DFT results

formula, symmetry, system, experimental value, method, remark, result
PdAu6Al, "I4/mmm, #139", -, -, HISS+SOC, -, volume 17 Å³ per atom
CsO2Cl, Cmcm, -3% biaxial strain in the (100) plane, -, GLLB-SC, doubtful: the differences between the cells may be largely numerical noise or rounding, hole mass (harmonic mean over directions) 2.582 m_e
PbLaN, "P4/nmm, #129", -, -, SevenNet-0 (machine-learned potential), -, lowest optical phonon at the zone centre (negative if imaginary) 17.09 cm⁻¹
ordered MnSe0.5Te0.5, "Pmmn, #59", -, -, PBEsol, not the ground state, volume 20 Å³ per atom
VCrPt6, "P-6m2, #187", -, -, HISS, -, spin polarisation near the Fermi level 47.38 %; largest spin moment on one atom 3.591 μB
Ge3Sn2SeTe4, "Imm2, #44", +2% biaxial strain in the (001) plane, -, HSE06, -, lattice constant a 4.298 Å; lattice constant b 6.227 Å; lattice constant c 22.00 Å; density 5.892 g/cm³; mean distance to the nearest neighbour 2.847 Å; shortest distance from Te to its first shell of neighbours 2.801 Å
In2MnZr2S6, "C2/m, #12", -, -, HLE16, -, net moment 0.5 μB per atom
WCo5, "Cmmm, #65", +2.4% biaxial strain in the (001) plane, -, PBEsol, -, longest distance from Co to its first shell of neighbours 2.577 Å; strain normal to the (001) plane -2.610 %
ScZr7, "Immm, #71", -, -, MACE-MPA-0 (machine-learned potential), -, lowest optical phonon at the zone centre (negative if imaginary) 57.91 cm⁻¹
C8H4N2O2, "P21/c, #14", -, -, HSE06+D3, -, theoretical band gap 4.2 eV
RuCo4Ni3, "Pmmm, #47", -, -, MACE-MPA-0 (machine-learned potential), -, lowest optical phonon at the zone centre (negative if imaginary) 131.4 cm⁻¹
FeIrNiGa, "F-43m, #216", -, -, PBEsol, doubtful: the cell is unstable against strain in DFT, elastic constant C11 192.0 GPa; elastic constant C12 233.3 GPa; elastic constant C44 108.3 GPa
YZrCo2, "P4/mmm, #123", -, -, HSE06, -, volume 19 Å³ per atom
B2 MnPd, -, -2% biaxial strain in the (111) plane, -, MS1, not the ground state; doubtful, mean Fermi velocity 5.533 10⁵ m/s
C28H15N5, P-1, at 2 GPa, "C28H15N5 (P-1) at ambient pressure: volume = 10.91 Å³/atom (293 K, diffraction)", HSE06+D3(BJ), doubtful: the cell isn't fully relaxed, volume 9 Å³ per atom
B2 IrAl, -, +1.5% uniaxial strain along [001], -, r2SCAN, doubtful, mean Fermi velocity 4.215 10⁵ m/s